formula & symmetry & case & expt. & method & remark & result \\
\hline
Ge4S5Se3 & - & atomically thin sheet & - & GGA-PBE & doubtful & work function Φ 5.36 eV \\
cubic perovskite KMgH3 & - & +0.75% equibiaxial strain in (001) & - & r²SCAN & - & frequency of the lowest Γ-point optical mode (negative values denote imaginary frequencies) 191.2 1/cm \\
HfWO5 & I4mm, no. 107 & - & - & PET-OMAD-S (machine-learned potential) & - & atomic volume 19.2 Å³ per atom \\
B2 YZn & Pm-3m, no. 221 & - & Debye temperature 306.8 K (single crystal, from elastic constants, single-crystal elastic constants) & CHGNet 0.3.0 (machine-learned potential) & - & polycrystalline P-wave velocity 3.493 km/s; vt (polycrystal) 1.356 km/s; Debye temperature from elastic constants 160.8 K \\
NaSbO3 & Cmcm, no. 63 & - & NaSbO3 (R-3): volume 12.92 Å³/atom (diffraction) & MACE-MPA-0 (machine-learned potential) & - & atomic volume 11.8 Å³ per atom \\
SnSiO4 & C2, no. 5 & - & - & MACE-MPA-0 (machine-learned potential) & without LO-TO splitting & highest phonon wavenumber at q = 0 (without LO–TO splitting) 1107 1/cm \\
H2ZrTeO6 & R-3, no. 148 & external pressure of 16 GPa & - & r²SCAN & - & relative change in volume ΔV/V0 -6.096 % \\
B1 AlN & - & - & - & GGA-PBEsol & doubtful & c11 455.7 GPa \\
InGaP2 & P3m1, no. 156 & - & InGaP2 (alloy, F-43m): electron mass 0.092 m_e (film, optically detected cyclotron resonance) & optB88-vdW & - & electron effective mass m* 0.07 m_0 \\
PdCrO2 & C2/m, no. 12 & - & PdCrO2 (delafossite, R-3m): ordered moment 2.2 μB (single crystal, for Cr, 2 K, single-crystal neutron diffraction) & WC & - & DOS near EF (about ±0.4 eV) 0.320 states/eV per atom; largest local spin magnetic moment μ_spin 2.343 Bohr magnetons \\
AgCdInSb2 & Cmc2_1, no. 36 & - & - & SCAN & - & DOS near EF (about ±0.2 eV) 0.353 states/eV per atom \\
L12 TiCo3 & Pm-3m & - & - & r²SCAN & doubtful & magnetic moment per atom 0.70 μ_B/atom \\
GaN & P6_3/mmc, no. 194 & - & GaN (P63mc): formation enthalpy -130 kJ/mol (a quantity whose measured values have been debated) & LAK & doubtful: it includes the strain energy of another functional's geometry & formation energy per atom -0.32 eV atom⁻¹ \\
InAlO3 & P6_3/mmc, no. 194 & -0.75% equibiaxial strain in (0001) & - & r²SCAN & - & atomic volume 10.8 Å³ per atom \\
SnSb2Te4 & - & sheet, +1.5% biaxial strain in its plane & - & GGA-PBE & - & electron affinity (EA) 4.50 eV \\
Ni3ZnN & Pm-3m & on the lattice of Mn3ZnN & - & BLYP & - & frequency of the lowest Γ-point optical mode (negative values denote imaginary frequencies) 92.12 1/cm \\
TlSe-type TlS & - & - & volume 25.76 Å³/atom (diffraction) & GGA-PBEsol & - & atomic volume 25.3 Å³ per atom \\
NaYSi2O6 & P4/mmm & at 4 GPa & - & PET-OMat-S (machine-learned potential) & - & c44 192.4 GPa \\
VReSe4 & P-6m2, no. 187 & - & - & DFT-LDA & - & magnetic moment per atom 0.04 μ_B/atom \\
Al4PAs3 & Amm2, no. 38 & +5.4% [001]/[010] shear strain & - & DFT-LDA & without LO-TO splitting & highest phonon wavenumber at q = 0 (without LO–TO splitting) 418 1/cm \\
MgZnO2 & Cm, no. 8 & +0.75% equibiaxial strain in (001) & - & GGA-PBEsol & - & static dielectric constant 7.6 \\
fluorite CaF2 & - & +1% uniaxial deformation along [001] & unstrained CaF2 (Fm-3m): volume 13.58 Å³/atom (diffraction) & MACE-MPA-0 (machine-learned potential) & - & atomic volume 14.2 Å³ per atom \\
CaZn5O6 & R3 & - & - & r²SCAN & doubtful: it includes the strain energy of another functional's geometry & formation energy per atom -1.88 eV atom⁻¹ \\
TiNbRu2 & Fm-3m & - & - & GGA-PBE & without LO-TO splitting & highest phonon wavenumber at q = 0 (without LO–TO splitting) 210 1/cm \\